DFT results

## ordered Hg0.25Zn0.5Cd0.25S0.25Se0.75 (space group Cm, #8), biaxial ε_∥ = +1.5%, (001) plane
DFT-PBEsol results
V/N: 24.6 Å^3/atom

## Sr2LuAgF8 (space group I4/mmm, #139)
WC results
V/N: 14.8 Å^3/atom

## RuPd (space group P-3m1, #164)
MS-B86bl results
V/N: 14.1 Å^3/atom

## ZrRuCuZn (space group Pmmm, #47)
rev-vdW-DF2 results
V/N: 15.3 Å^3/atom

## Ga2AlN2P (space group Imm2), +1% biaxial strain in the (100) plane
r²SCAN+D4 results
V/N: 13.8 Å^3/atom

## In5GaS8 (space group I-4), -1% uniaxial strain along [110]
DFT-r2SCAN results
V/N: 23.3 Å^3/atom

## K2N2Cl (space group C2/m, #12)
DFT-HSE06 results
V/N: 24.3 Å^3/atom

## Li2HgSiS3Se (space group Cm, #8)
SevenNet-0 (machine-learned potential) results
V/N: 22.1 Å^3/atom

## WTaNb2C2 (space group P3m1, #156)
DFT-PBEsol results
V/N: 13.4 Å^3/atom

## CdZn2S2Se (space group I-4m2, #119), under 3 GPa
DFT-r2SCAN results
V/N: 21.6 Å^3/atom

## SrMgAl4 (space group P6/mmm, #191)
vdW-DF-cx results
V/N: 22.3 Å^3/atom

## D022 TaPd3, +1.2% strain applied along the [100] axis
DFT-PBEsol results
V/N: 15.0 Å^3/atom
experiment: unstrained TaPd3 (I4/mmm): volume = 15.01 Å³/atom (diffraction)

## ordered Mg0.5Cd0.5Te (space group P-4m2, #115)
DFT-PBEsol results
V/N: 33.7 Å^3/atom

## Ir3S8 (space group R-3, #148)
DFT-r2SCAN results
V/N: 16.7 Å^3/atom

## Mg2Sb2S4BrCl (space group Cm)
DFT-r2SCAN results
V/N: 23.4 Å^3/atom

## Zr2TiCo6Sn3 (space group Immm, #71)
DFT-PBEsol results
V/N: 14.5 Å^3/atom

## ordered Cd0.2Zn0.8Se (space group R3m, #160), biaxial ε_∥ = -1.5%, (0001) plane
DFT-r2SCAN results
V/N: 23.4 Å^3/atom

## RhPt (space group P4/nmm)
SCAN results
V/N: 14.2 Å^3/atom

## Mn2CoZn (space group P4mm, #99), under 2.5 GPa
DFT-PBEsol results
remark: doubtful
V/N: 11.2 Å^3/atom

## TiSi2-type RuAl2, +0.75% strain applied along the [010] axis
HISS results
V/N: 13.5 Å^3/atom

## CaPtAs2O8 (space group C2/m, #12), biaxial ε_∥ = +1%, (001) plane
DFT-HSE06 results
V/N: 13.3 Å^3/atom

## rubidium hexachlorozirconate (Rb2ZrCl6) (space group R-3, #148)
r²SCAN+D3(BJ) results
V/N: 28.5 Å^3/atom
experiment: Rb2ZrCl6 (Fm-3m): volume = 29.29 Å³/atom (diffraction)

## 1T-tantalum ditelluride (space group P-3m1, #164)
HSE06+D3(BJ) results
V/N: 24.4 Å^3/atom
experiment: TaTe2 (C2/m): volume = 26.32 Å³/atom (diffraction)

## B1 gallium nitride, -1% strain applied along the [001] axis
DFT-PBEsol results
V/N: 9.4 Å^3/atom
experiment: unstrained GaN (P63mc): volume = 11.52 Å³/atom (diffraction)